Simulation summary

- monoclinic AgInW<sub>2</sub>O<sub>8</sub> (space group P2, no. 3): PBEsol computed bandgap energy 1.31 eV; vs experiment: AgInW2O8 (phase not stated): band gap = 3.12 eV
- cubic CuNi<sub>3</sub> (space group Pm-3m, no. 221), at 8 GPa: PBEsol (remark: without LO-TO splitting) highest optical phonon frequency at Γ 318 1/cm
- wurtzite CdTe: PBE computed bandgap energy 0.62 eV; vs experiment: CdTe (wurtzite, P63mc): band gap = 1.53 eV (nanostructure, micro-photoluminescence)
- trigonal ScInGaN<sub>3</sub> (space group P-3m1, no. 164), on the lattice of ScInAlN3: HSE06 computed smallest valence-to-conduction band gap at the same k-point 2.354 eV